Calculated properties

Task: estimate the r²SCAN result for Pb₃SnSe₄ (#166) (remark: without LO-TO splitting).
Answer: highest Γ-point phonon frequency 156 1/cm

Q: What does SevenNet-l3i5+D3(BJ) (machine-learned potential) give for MgBi2Te4 (R-3m) (+3.6% shear strain between [0001] and [1-100]) (remark: without LO-TO splitting)?
A: The highest Γ-point phonon frequency is 194 1/cm.

Q: What does rVV10 give for Bi₂S₂Te (#12) (-0.75% [100] uniaxial strain) (remark: doubtful: it relaxed to a cell whose proportions differ from the given one's by over 8%; without LO-TO splitting)?
A: The highest Γ-point phonon frequency is 227 1/cm.

Q: What does MACE-MPA-0 (machine-learned potential) give for Ti₂PtPdIn₂ (#187) (remark: without LO-TO splitting)?
A: The highest Γ-point phonon frequency is 198 1/cm.

Q: What does r²SCAN give for MgScZn (#189) (remark: without LO-TO splitting)?
A: The highest Γ-point phonon frequency is 284 1/cm.

Q: What does PBEsol give for Cs₅H₃F₂ (#12) (biaxial ε_∥ = -1.2%, (001) plane) (remark: without LO-TO splitting)?
A: The highest Γ-point phonon frequency is 678 1/cm.

Task: estimate the r²SCAN result for Mg₂Zn₂SeTe₃ (#8) (remark: without LO-TO splitting).
Answer: highest Γ-point phonon frequency 294 1/cm

Task: estimate the SevenNet-l3i5 (machine-learned potential) result for Sc₂NiZn (#38) (in the Y₂NiZn lattice) (remark: without LO-TO splitting).
Answer: highest Γ-point phonon frequency 196 1/cm

Q: What does PBEsol give for ZrPd₂Zn₃ (#99) (remark: without LO-TO splitting)?
A: The highest Γ-point phonon frequency is 200 1/cm.

Q: What does PBEsol give for In₃GaP₃As (#8) (biaxial ε_∥ = +2.4%, (001) plane) (remark: without LO-TO splitting)?
A: The highest Γ-point phonon frequency is 329 1/cm.

Task: estimate the PET-OMat-S (machine-learned potential) result for CaAuGaAl₂ (#107) (remark: without LO-TO splitting).
Answer: highest Γ-point phonon frequency 278 1/cm

Q: What does PBEsol give for CsKRb₂Mg₄Bi₄ (#107) (in the CsKRb₂Mg₄Sb₄ lattice) (remark: without LO-TO splitting)?
A: The highest Γ-point phonon frequency is 255 1/cm.

Q: What does PET-OMat-S (machine-learned potential) give for HgHfCl₆ (#148) (remark: without LO-TO splitting)?
A: The highest Γ-point phonon frequency is 326 1/cm.

Q: What does PBEsol give for SrAg₂S₂ (#164) (remark: without LO-TO splitting)?
A: The highest Γ-point phonon frequency is 261 1/cm.

Task: estimate the LDA result for ZrRhAs (#216) (remark: without LO-TO splitting).
Answer: highest Γ-point phonon frequency 233 1/cm

Task: estimate the PBEsol result for CaO (calcium oxide) (#216) (remark: without LO-TO splitting).
Answer: highest Γ-point phonon frequency 381 1/cm
In the lab, CaO (Fm-3m) shows a highest zone-centre phonon of 311 cm⁻¹.

Q: What does PBEsol give for Y₄PSb₃ (#65) (remark: without LO-TO splitting)?
A: The highest Γ-point phonon frequency is 234 1/cm.

Q: What does HSE12s give for Lu₄Au₃Li (#123) (remark: without LO-TO splitting)?
A: The highest Γ-point phonon frequency is 337 1/cm.

Q: What does vdW-DF-cx give for WSe₃ (tungsten triselenide) (#221) (biaxial ε_∥ = +0.8%, (001) plane) (remark: doubtful: the k-mesh, or the interpolation on it, may be too coarse; without LO-TO splitting)?
A: The highest Γ-point phonon frequency is 245 1/cm.

Task: estimate the PET-OMat-S (machine-learned potential) result for CuNiGe₃O₈ (#8) (biaxial ε_∥ = -1.5%, (100) plane) (remark: without LO-TO splitting).
Answer: highest Γ-point phonon frequency 711 1/cm

Q: What does PBEsol give for Be₃Zn₃S₅Se (#156) (biaxial ε_∥ = +2%, (0001) plane) (remark: without LO-TO splitting)?
A: The highest Γ-point phonon frequency is 617 1/cm.

Task: estimate the PET-MAD-S 1.6 (machine-learned potential) result for Ca2Au2AsP (P3m1) (+3.6% shear strain between [0001] and [11-20]) (remark: doubtful; without LO-TO splitting).
Answer: highest Γ-point phonon frequency 218 1/cm

Task: estimate the rev-vdW-DF2 result for AlTe (aluminum monotelluride) (#160) (remark: without LO-TO splitting).
Answer: highest Γ-point phonon frequency 426 1/cm

Q: What does GFN1-xTB (tight binding) give for Ga₂AlPAs₂ (#119) (remark: without LO-TO splitting)?
A: The highest Γ-point phonon frequency is 352 1/cm.